Calculated properties

Within HSE06@PBE, Zn4SeS3 (space group P-43m) (at 5 GPa) is found to have a calculated smallest direct gap of 3.272 eV.
Within HSE06@PBE, WMoO6 (space group P4cc) is found to have a calculated smallest direct gap of 2.462 eV.
Within HSE06@PBE, MgZn5S3Se3 (space group P3m1) is found to have a calculated smallest direct gap of 2.642 eV.
Within r²SCAN0, GeBi2Se2Te2 (space group R3m) (remark: doubtful) is found to have a calculated smallest direct gap of 0.607 eV.
GeSi2 (space group P-3m1) (+3.6% biaxial strain in the (0001) plane, other dimensions held) was studied in PBE0, where its calculated smallest direct gap equals 1.901 eV.
CaO2 (space group I4/mmm) was studied in HSE06@PBE, where its calculated smallest direct gap equals 5.278 eV.
Within HSE03, h-BN-type MgO is found to have a calculated smallest direct gap of 4.730 eV. As measured, MgO (magnesia, Fm-3m) has a band gap of 7.8 eV.
Within HSE06@PBE, KI (space group Fm-3m) (at 2 GPa) is found to have a calculated smallest direct gap of 5.136 eV. Measurements on KI (B1 (NaCl-type), Fm-3m) at ambient pressure find a band gap of 6.2 eV.
Within HSE06@PBE, SiC (space group P6_3/mmc) is found to have a calculated smallest direct gap of 1.590 eV. In experiments on SiC (cubic, F-43m), the smallest direct gap is 6.0 eV (300 K).
Within PBEsol, SrMgH4 (space group Cmc2_1) (at 2 GPa) is found to have a calculated smallest direct gap of 2.954 eV.
wurtzite InN (space group P63mc) was studied in HSE06, where its calculated smallest direct gap equals 0.697 eV. Experimentally, it has a band gap of 0.7 eV (300 K, direct).
Within r2SCAN, MgCdZn2Te4 (space group Cm) (-1.5% biaxial strain in the (001) plane) is found to have a calculated smallest direct gap of 1.767 eV.
Within HSE06@PBE, WO3 (space group P4/nmm) is found to have a calculated smallest direct gap of 2.191 eV. In experiments on WO3 (P21/c), the smallest direct gap is 3.5 eV (direct optical gap, photoelectrochemical).
Si2CGe (space group I-42d) was studied in PBEsol, where its calculated smallest direct gap equals 0.399 eV.
Within HSE06@PBE, AlGa3O6 (space group R3) (+3% biaxial strain in the (0001) plane) is found to have a calculated smallest direct gap of 4.027 eV. When Al0.5Ga1.5O3 (alloy, monoclinic beta, C2/m) is measured, the band gap is 5.15 eV (film, XPS energy loss onset).
Within PBE0, Bi2PbHfO6 (space group R-3) (at 3 GPa) is found to have a calculated smallest direct gap of 2.995 eV.